Computed values

* AgAlSe2O8 (C2/m), at 4 GPa: SevenNet-0+D3(BJ) (machine-learned potential) volume 12.0 Å³ per atom
* cubic Sr₂CoWO₆ (Fm3̄m, no. 225): r2SCAN density of states within about 0.2 eV of the Fermi level 0.454 states/eV per atom, spin polarisation near the Fermi level -100 %, largest spin moment on one atom 2.706 μB [experimental value: Sr2CoWO6 (P21/c): ordered moment 2.35 μB (powder, for Co, 4 K, neutron diffraction)]
* trigonal ZrW₂O₈ (P3̄m1, no. 164): N12 mean electron effective mass 0.84 electron masses
* monoclinic Cu₂ZnGeSTe₃ (Cm, no. 8): r2SCAN density of states within about 0.2 eV of the Fermi level 0.038 states/eV per atom
* hexagonal Pt₂Zn₄GaSi (P6̄m2, no. 187): r2SCAN formation energy -0.42 eV per atom
* orthorhombic Pt₃Rh₂Al (Cmmm, no. 65), lattice fixed to that of Pt₃Cu₂Al: HISS calculated band gap 0.00 eV
* SnWS2Se2 (P-3m1): rev-vdW-DF2 formation energy -0.35 eV per atom
* tetragonal WMn₂Ge (P4/mmm, no. 123), (001) in-plane biaxial strain of +2.25%, no out-of-plane cell relaxation: SCAN reflectance at 589 nm 63.80 %, refractive index at 589 nm 4.660, extinction coefficient at 589 nm 4.411, refractive index at 193 nm 1.533, extinction coefficient at 193 nm 2.988
* monoclinic C₄N₄O₄Ge (P2₁/c, no. 14): optB88-vdW calculated smallest direct gap 5.111 eV
* ScBr2I (C2/m), -2.4% biaxial strain in the (001) plane: rev-vdW-DF2 volume 31.8 Å³ per atom
* cubic YSi₃ (Pm3̄m, no. 221): PBEsol volume 17.1 Å³ per atom
* triclinic C₈H₅ClN₄ (P1̄, no. 2), at p = 1.5 GPa: rVV10 (remark: without LO-TO splitting) highest zone-center phonon frequency 3139 cm⁻¹
* monoclinic Ba₃Bi₂P₄ (C2/c, no. 15): r2SCAN calculated smallest direct gap 0.912 eV
* Ta3Co5 (Cmmm): EAM (force field) (remark: doubtful: it relaxed to a cell whose proportions differ from the given one's by over 8%) bulk modulus 208 GPa
* monoclinic Y₄SnGeSe₂ (P2/m, no. 10), lattice fixed to that of Sc₄SnGeSe₂: r2SCAN reflectance at 589 nm 41.00 %, refractive index at 589 nm 2.741, extinction coefficient at 589 nm 2.142, refractive index at 193 nm 2.039, extinction coefficient at 193 nm 1.622
* orthorhombic CrPd₂ (Fmmm, no. 69): SevenNet-0 (machine-learned potential) bulk modulus 213 GPa
* monoclinic VPt₂S₄Te₂ (C2/m, no. 12): r²SCAN+rVV10 (remark: doubtful: it includes the strain energy of another functional's geometry) formation energy -0.51 eV per atom
* V3IrRh (Cmcm): PBEsol formation energy -0.26 eV per atom
* Ba2ScBiN6 (P4/mmm), +2.4% uniaxial strain along [110]: r2SCAN density of states within about 0.2 eV of the Fermi level 1.059 states/eV per atom, energy relative to the unstrained cell 1.437 meV/atom, uniaxial stress, positive in tension 1.319 GPa
* HfZrPtS3Se3 (Cm): TASK (remark: doubtful) mean electron effective mass 1.66 electron masses
* orthorhombic HfO₂ (Pbca, no. 61): vdW-DF3-opt1 volume 13.0 Å³ per atom [experimental value: volume 11.04 Å³/atom (diffraction)]
* hexagonal TaFeAs (P6̄2m, no. 189): MS1 (remark: doubtful: it relaxed to a cell whose proportions differ from the given one's by over 8%) density of states within about 0.2 eV of the Fermi level 0.575 states/eV per atom, spin polarisation near the Fermi level 28.82 %, largest spin moment on one atom 1.710 μB
* Rh2B3 (P63/mmc): HSE06 (remark: without LO-TO splitting) highest zone-center phonon frequency 664 cm⁻¹
* Fe9Co2Ni (P4/mmm): HSE06 calculated band gap 0.00 eV
* monoclinic Co₃Ni₃Sn₂ (Pm, no. 6): HISS calculated band gap 0.00 eV
* trigonal TiNiB (P3̄m1, no. 164): MACE-MPA-0 (machine-learned potential) elastic constant C44 75.15 GPa, Poisson's ratio (Hill average) 0.303, longitudinal speed of sound in a polycrystal 7.067 km/s, transverse speed of sound in a polycrystal 3.755 km/s, elastic Debye temperature 559.5 K
* CuAu5In2 (Pmm2), +1% biaxial strain in the (010) plane: PBEsol (remark: doubtful: the k-mesh, or the interpolation on it, may be too coarse) density of states within about 0.2 eV of the Fermi level 0.308 states/eV per atom
* monoclinic BiSeI (P2₁/m, no. 11), under biaxial strain of +1% in the (100) plane: rev-vdW-DF2 volume 35.9 Å³ per atom [experimental value: unstrained BiSeI (Pnma): volume 32.34 Å³/atom (293 K, diffraction)]
* rhombohedral MgAl₂O₄ (R3m, no. 160), uniaxial strain ε = -3.6% along [112̄0]: HSEsol mean electron effective mass 0.43 electron masses
* trigonal TiSnNbS₆ (P3̄1c, no. 163): r²SCAN+rVV10 calculated band gap 0.00 eV
* cubic Mg₆SnO₈ (Fm3̄m, no. 225), under biaxial strain of +0.75% in the (001) plane: r2SCAN (remark: doubtful) hole mass (harmonic mean over directions) 1.577 m_e
* CsErO2 (R-3m): MACE-MPA-0 (machine-learned potential) shear modulus (Hill average) 46.27 GPa, Young's modulus (Hill average) 116.4 GPa, elastic constant C11 182.0 GPa, elastic constant C12 53.81 GPa, elastic constant C13 31.03 GPa, elastic constant C33 137.5 GPa